Computed values

* Pb3S2Se (I4/mmm), biaxial ε∥ = +1.6%, (001) plane: WC hole mass (harmonic mean over directions) 0.149 m_e
* Ca2TiSiO6 (P4/mmm), P4/mmm configuration, 33% heteroatomic pairs: LDA (remark: doubtful: it includes the strain energy of another functional's geometry) energy relative to the Fm-3m order 64.94 meV/atom
* AgHfS2 (R3m): r²SCAN volume 19.2 Å³ per atom
* GaSbTe3 (R3m): TPSS density of states within about 0.2 eV of the Fermi level 0.319 states/eV per atom
* Zr3AlN (Cmcm), -1% biaxial strain in the (001) plane: GGA-PBEsol density of states within about 0.2 eV of the Fermi level 0.605 states/eV per atom
* Na2CuCl3 (P-3m1), at p = 3 GPa: LAK calculated band gap 2.75 eV
* L10 AuCu (P4/mmm): LDA energy of formation -0.06 eV per atom [observed: formation enthalpy -0.0932 eV per atom (at 320 K, by liquid tin solution calorimetry)]
* SnSiC2 (P63mc): PET-OMAD-S+D3(BJ) (machine-learned potential) shear modulus (Hill average) 100.9 GPa, Young's modulus (Hill average) 252.5 GPa, elastic constant C11 309.2 GPa, elastic constant C12 108.8 GPa, elastic constant C13 71.21 GPa, elastic constant C33 406.1 GPa